[DFT (PBEsol)] Pt2NiCu9 [P4/mmm]: a-axis lattice constant = 3.636 Å, c = 10.78 Å, D_calc = 11.89 g/cm³, avg. NN distance r_NN = 2.528 Å, distance from platinum to the closest atom in its first coordination shell = 2.571 Å, first-shell Pt bond distance (max.) = 2.594 Å
[PET-OMAD-S (machine-learned potential)] Pt4SiGe3 [Pm], +1% biaxial strain in the (100) plane: V/N = 15.9 Å3/atom
[r2SCAN meta-GGA] Ge₃Sn₃N₈ [Pm, monoclinic]: computed direct gap E_g,dir = 1.135 eV
[DFT (PBEsol)] TaCrN₂ [Cm, monoclinic] (remark: not the ground state): D_calc = 9.902 g/cm³, avg. NN distance r_NN = 2.058 Å, a-axis lattice constant = 4.138 Å, lattice constant b = 4.138 Å, c = 5.462 Å, lattice angle β of the conventional cell = 110.6 degrees
[DFT-LDA] Pd₆SiGe₂ [P3, trigonal]: electronic density of states near the Fermi level (within about 0.2 eV) = 0.225 states/eV per atom
[HSE06@PBE] ZnMgTe₂ [P4̄m2, tetragonal]: computed direct gap E_g,dir = 2.414 eV
[DFT (PBEsol)] Pd₂Si [Fm3̄m, cubic]: V/N = 15.1 Å3/atom [observed: Pd2Si (P-62m): volume 13.94 Å³/atom (diffraction)]
[PET-OMat-S (machine-learned potential)] Ca2TiFeO6 [P4/mmm]: bulk elastic modulus = 153 GPa
[DFT (PBE)] AlWMo [Imm2]: computed E_g = 0.00 eV
[DFT-LDA] NiCoRuSi₆ [P3m1, trigonal]: electronic density of states near the Fermi level (within about 0.2 eV) = 0.337 states/eV per atom
[DFT (PBEsol)] ZrHfSi₂O₈ [Pmm2, orthorhombic]: formation energy per atom = -2.75 eV per atom
[DFT (PBEsol)] Nb₂CN [Cmmm, orthorhombic]: a-axis lattice constant = 4.403 Å, lattice constant b = 13.26 Å, c = 4.407 Å, D_calc = 8.201 g/cm³, avg. NN distance r_NN = 2.176 Å, distance from niobium to the closest atom in its first coordination shell = 2.137 Å
[DFT (PBE)] Cr₂PAs [Pmn2₁, orthorhombic], +3% strain applied along the [010] axis: V/N = 13.4 Å3/atom
[MACE-MPA-0 (machine-learned potential)] In₂PAs [F4̄3m, cubic]: frequency of the lowest Γ-point optical mode (negative values denote imaginary frequencies) = 50.78 cm-1
[DFT (PBE)] Heusler LiPd2Ge [Fm-3m]: V/N = 14.1 Å3/atom
[r2SCAN meta-GGA] HfTiSiGe [Pmma]: formation energy per atom = -0.44 eV per atom
[rev-vdW-DF2] Zn₂Sb₂O₅ [P3̄m1, trigonal], cell parameters taken from Cd₂Sb₂O₅: avg. NN distance r_NN = 2.245 Å, average distance from the Zn site to its 6 nearest neighbors = 2.280 Å
[r2SCAN meta-GGA] In5GaAs6 [Cm]: a-axis lattice constant = 22.18 Å, lattice constant b = 4.271 Å, c = 7.395 Å, D_calc = 5.498 g/cm³, avg. NN distance r_NN = 2.580 Å, lattice angle β of the conventional cell = 109.5 degrees
[MACE-MPA-0 (machine-learned potential)] GdFe4Al8 [I4/mmm], -0.8% biaxial strain in the (001) plane: V/N = 14.5 Å3/atom
[DFT (PBE)] Ni₆PdIrSi₈ [Pm, monoclinic]: electronic density of states near the Fermi level (within about 0.4 eV) = 0.276 states/eV per atom
[DFT (PBEsol)] Mo₂WN₃ [P6̄m2, hexagonal]: V/N = 9.8 Å3/atom
[rVV10] AuSb₂GaTe₅ [P3m1, trigonal]: V/N = 30.3 Å3/atom
[PBE+U] ReCr₂AgO₈ [I4̄, tetragonal]: magnetization M = 0.33 μ_B/atom
[WC] RuZrSr₂O₆ [I4/m, tetragonal]: electronic density of states near the Fermi level (within about 0.2 eV) = 0.275 states/eV per atom, DOS spin polarization near E_F = -97.14 %, max. atomic spin moment m_s = 1.329 μB
[DFT (PBE)] PdPtFe₂ [Pmmm, orthorhombic]: electronic density of states near the Fermi level (within about 0.2 eV) = 0.682 states/eV per atom, avg. Fermi velocity v_F = 4.242 10⁵ m/s, DOS spin polarization near E_F = -50.20 %, max. atomic spin moment m_s = 2.944 μB
[PET-OMat-S+D3(BJ) (machine-learned potential)] MgCd2Te3 [P3m1], -1% biaxial strain in the (0001) plane: elastic strain energy = 1.354 meV atom⁻¹, avg. in-plane stress (+ = tension) = -0.651 GPa
[Buckingham (force field)] TiO2-II [Pbcn], -0.8% uniaxial strain along [001]: elastic strain energy = 0.547 meV atom⁻¹, stress along the uniaxial loading direction (positive for tension) = -2.190 GPa
[DFT (PBE)] Zr₂SrBaO₆ [P4/mmm, tetragonal], uniaxial strain ∥ [100]: +1.6%, transverse dimensions constant (remark: doubtful): hole eff. mass (directional harmonic avg.) = 1.209 m₀
[DFT-LDA] ZnNiNb₃ [I4mm, tetragonal]: electronic density of states near the Fermi level (within about 0.2 eV) = 0.705 states/eV per atom
[PET-OMat-S (machine-learned potential)] EuZnSiSe4 [Ama2], -1% biaxial strain in the (010) plane: elastic strain energy = 1.077 meV atom⁻¹, avg. in-plane stress (+ = tension) = -0.637 GPa
[DFT (PBEsol)] AuHf₂ [I4/mmm, tetragonal]: V/N = 19.8 Å3/atom [observed: volume 20.19 Å³/atom (diffraction)]
[DFT (PBEsol)] CuMgSe₂ [Pmn2₁, orthorhombic]: D_calc = 4.464 g/cm³, avg. NN distance r_NN = 2.410 Å, a-axis lattice constant = 4.006 Å, lattice constant b = 6.983 Å, c = 6.537 Å, average distance from the Cu site to its 4 nearest neighbors = 2.375 Å